CHGNet 0.3.0 (machine-learned potential) predicts that yttrium barium tantalum oxide (YBa2TaO6) (P4/mmm, No. 123) (at 12 GPa) has a cell volume per atom of 14.6 Å³ per atom.
In experiments on BaTiO3 (R3m), the volume is 12.84 Å³/atom (diffraction). PET-OMat-S (machine-learned potential) predicts that barium titanium oxide (BaTiO3) (P6_3/mmc, No. 194) has a cell volume per atom of 15.2 Å³ per atom.
DFT-PBEsol gives zirconium tungsten vanadium carbide (ZrWVC3) (P3m1, No. 156) a cell volume per atom of 10.5 Å³ per atom.
DFT-PBE gives WMoN2 (Pmm2) (+1% biaxial strain in the (010) plane) a cell volume per atom of 10.4 Å³ per atom.
DFT-PBEsol predicts that NbMo3 (P2/m) has a cell volume per atom of 15.8 Å³ per atom.
DFT-PBEsol predicts that Cd8S3Te5 (P3m1, No. 156) (+2% uniaxial strain along [0001]) has a cell volume per atom of 30.7 Å³ per atom.
PBE+D3(BJ) gives Ga4As3P (P-43m, No. 215) a cell volume per atom of 22.2 Å³ per atom.
DFT-PBE predicts that H2NbSbO6 (R-3, No. 148) has a cell volume per atom of 9.1 Å³ per atom.
DFT-PBE predicts that SnPb2S2Se (P3m1, No. 156) has a cell volume per atom of 27.3 Å³ per atom.
DFT-r2SCAN gives Ti4HfC2N3 (R3m, No. 160) a cell volume per atom of 10.2 Å³ per atom.
Experiment gives SO2 (Aea2) a volume of 18.45 Å³/atom (143 K, diffraction). DFT-PBE gives SO2 (P41212) (remark: doubtful) a cell volume per atom of 24.1 Å³ per atom.
DFT (LDA) predicts that AuScZn2 intermetallic (Fm-3m, No. 225) has a cell volume per atom of 15.2 Å³ per atom.